First-principles data

compound; symmetry; case; theory; volume [Å³/atom]; experiment
Rh2PdZn3; P4/mmm; -; r2SCAN meta-GGA; 13.5; -
AgCNTe; Pnnm; -; DFT (PBEsol); 25.1; -
Sc2C3N6; R-3c; -; SevenNet-l3i5 (machine-learned potential); 13.9; -
Ba2CaSe3; P-3m1; -; r2SCAN meta-GGA; 33.0; -
Ru7Al; P-6m2; -; r2SCAN+SOC; 13.5; -
ordered K0.75Rb0.25Cl; Cmmm; -; DFT (PBEsol); 31.6; -
Sr2AgO4; I4/mmm; -; HISS; 14.2; -
TiReS2Te2; P3m1; -; rVV10; 23.1; -
SnGeSSe; R3m; +1.5% biaxial strain in the (0001) plane; DFT (PBEsol); 23.0; -
SrCaAuAs; F-43m; -; N12-SX; 25.7; -
HfW; P21/m; -; TM; 18.2; -
potassium lutetium sulfide (KLuS2); P-3m1; -; r2SCAN+D3(BJ); 24.5; KLuS2 (R-3m): volume = 24.61 Å³/atom (301 K, diffraction)
Fe2SnSi; Immm; -; AM05; 12.4; -
KRb3SeSO6; P3m1; -; r2SCAN meta-GGA; 20.1; -
CsK2ScP2O8; P-3m1; -; r2SCAN+D3(BJ)-ATM; 14.6; volume = 14.72 Å³/atom (293 K, diffraction)
NaLaSSe; R3m; -; PBEsol+D3(BJ); 24.9; -